Calculated properties

Within LDA+U, BaCu3O4 (Cmmm, orthorhombic) is found to have a computed band gap Eg of 0.00 eV.
BaCaPCl (R3m, rhombohedral) was studied in HSE06, where its computed band gap Eg equals 2.06 eV.
Al2PSb (Pmc21, orthorhombic) was studied in HSE06, where its computed band gap Eg equals 1.46 eV.
SrCa3Te2S2 (Cmmm, orthorhombic) (+1.5% biaxial strain in the (001) plane) was studied in HSE06, where its computed band gap Eg equals 2.71 eV.
Within LDA, NbPt3 (Pm-3m) (on the lattice of NbIr3) is found to have a computed band gap Eg of 0.00 eV.
Within r²SCAN, CdCuOS (P4/nmm, tetragonal) is found to have a computed band gap Eg of 0.00 eV.
Within HSE06, EuMn2Bi2 (P-3m1, trigonal) (remark: not the ground state) is found to have a computed band gap Eg of 0.00 eV.
V2Ni (Fmmm, orthorhombic) was studied in LDA, where its computed band gap Eg equals 0.00 eV.
AlSe (R-3m, rhombohedral) was studied in evGW0@PBEsol, where its computed band gap Eg equals 2.39 eV.
Within PBEsol, Sr2Au3Ge (R-3m, rhombohedral) (+1.5% biaxial strain in the (0001) plane, other dimensions held) is found to have a computed band gap Eg of 0.00 eV.
Within HSE06, Cd4Hg2STe5 (P3m1, trigonal) (+2% biaxial strain in the (0001) plane, other dimensions held) is found to have a computed band gap Eg of 0.42 eV.
NaKO (R3m, rhombohedral) was studied in HSEsol, where its computed band gap Eg equals 2.79 eV.
Within HSE06, Li2CaMgBr5Cl (P1) is found to have a computed band gap Eg of 5.72 eV.
LaHfNO2 (I212121, orthorhombic) was studied in HSE06, where its computed band gap Eg equals 3.25 eV. Experimentally, LaHfNO2 (Pnma) has a band gap of 3.35 eV.
Hf3Se4Te2 (C2/m, monoclinic) was studied in HSE06+D3(BJ), where its computed band gap Eg equals 0.24 eV.
Within optB86b-vdW, CuPtAg4 (C2/m) is found to have a computed band gap Eg of 0.00 eV.